HISS gives LaAsS₂ [Cm, No. 8] a calculated minimum direct energy gap of 1.507 eV. PBE0 predicts that Pb7S5SeTe [R3m] has a calculated minimum direct energy gap of 1.400 eV. HSEsol gives ordered In₀.₅Ga₀.₅Se [Cm, No. 8] a calculated minimum direct energy gap of 1.770 eV. MS0 predicts that ordered AlAs₀.₆Sb₀.₄ [R3m, No. 160] has a calculated minimum direct energy gap of 1.287 eV. WC gives ScIn2AlN4 [R3m] a calculated minimum direct energy gap of 1.708 eV. HSE06 gives ordered In₀.₄Ga₀.₄Al₀.₂N [R3m, No. 160] a calculated minimum direct energy gap of 1.606 eV. r²SCAN0 gives K₃GeSe₃ [C2/m, No. 12] (biaxially strained by -1.2% in the (010) plane) a calculated minimum direct energy gap of 3.758 eV. HSE06 gives ordered Cs₀.₂₅Rb₀.₇₅Cl₂ [Cm, No. 8] (at the lattice parameters of CsRb₃Br₈) a calculated minimum direct energy gap of 3.494 eV. N12-SX predicts that AlInSe₃ [R32, No. 155] (at the lattice parameters of InAlS₃) has a calculated minimum direct energy gap of 2.264 eV. M06-2X gives Cd6S2SeTe3 [P3m1] a calculated minimum direct energy gap of 3.099 eV. HSE12s gives Ge3Si3C2 [Pmm2] (at 6 GPa) (remark: doubtful) a calculated minimum direct energy gap of 0.267 eV. HISS gives AgAu2PS4 [I-42m] a calculated minimum direct energy gap of 1.797 eV. PBE0 gives Pb₂SbBr [R-3m, No. 166] (remark: doubtful: the run may have ended in a false, metastable or unconverged electronic or spin state) a calculated minimum direct energy gap of 0.209 eV. DD-RSH-CAM predicts that ordered CuBS₁.₅Se₀.₅ [C2, No. 5] (under biaxial strain of +2% in the (001) plane, other dimensions fixed) has a calculated minimum direct energy gap of 3.031 eV. AM05 gives GaNbO4 [I41md] a calculated minimum direct energy gap of 1.787 eV. GW (G0W0@PBEsol) predicts that AgBGeO₄ [I-4, No. 82] has a calculated minimum direct energy gap of 4.555 eV. PBEsol gives strontium indate [Pnma, No. 62] (+2.4% strain along [001], no Poisson relaxation) a calculated minimum direct energy gap of 1.871 eV. In experiments on unstrained SrIn2O4 (orthorhombic, Pnma), the band gap is 3.67 eV (powder, diffuse reflectance). TASK gives RbAsCl₃F [P1, No. 1] (under biaxial strain of -4.5% in the (001) plane, other dimensions fixed) a calculated minimum direct energy gap of 4.582 eV. SCAN gives ordered Cd₀.₈Zn₀.₂S₀.₂Se₀.₈ [R3m, No. 160] a calculated minimum direct energy gap of 0.980 eV. GW (G0W0@HSE06) predicts that GaInScN₃ [P3m1, No. 156] (under an applied pressure of 12 GPa) has a calculated minimum direct energy gap of 3.422 eV. HISS+SOC gives Zn₂BeSe₃ [Imm2, No. 44] a calculated minimum direct energy gap of 3.450 eV. evGW@r²SCAN predicts that wolframite-type gallium tantalate (biaxially strained by -1.2% in the (001) plane) has a calculated minimum direct energy gap of 6.196 eV. evGW0@r²SCAN gives Rb2NaAlCl6 [Fm-3m] a calculated minimum direct energy gap of 7.737 eV and a median of the optical transition energies of 13.79 eV. PBEsol0 gives Ca4BiTe2Br [I4/mmm] (at 1 GPa) a calculated minimum direct energy gap of 2.219 eV. r²SCANh predicts that PbClI [P3m1, No. 156] has a calculated minimum direct energy gap of 3.560 eV. HSE06 gives Hg₄Mg₂Se₅S [Cm, No. 8] (biaxially strained by +0.75% in the (100) plane) a calculated minimum direct energy gap of 1.101 eV, a strain energy E_s of 0.724 meV/atom and an avg. in-plane stress (+ = tension) of 0.555 GPa. HSE06 predicts that Ti₂HfGeC₄ [P3m1, No. 156] (at the lattice parameters of HfTi₂SiC₄) has a calculated minimum direct energy gap of 1.574 eV. HSE06 predicts that ordered MgSnP₁.₅As₀.₅ [C2, No. 5] has a calculated minimum direct energy gap of 1.885 eV. LDA predicts that YAgSn2S4 [P2/m] has a calculated minimum direct energy gap of 0.572 eV. HSE06 predicts that AgBSiO4 [I-4] has a calculated minimum direct energy gap of 4.978 eV. HSE06 predicts that ordered Cs₀.₄Li₀.₆At [C2/m, No. 12] (biaxially strained by +3.6% in the (100) plane) has a calculated minimum direct energy gap of 3.712 eV, a strain energy E_s of 4.243 meV/atom and an avg. in-plane stress (+ = tension) of 0.443 GPa. r²SCANh gives KCsTe [F-43m, No. 216] a calculated minimum direct energy gap of 3.025 eV.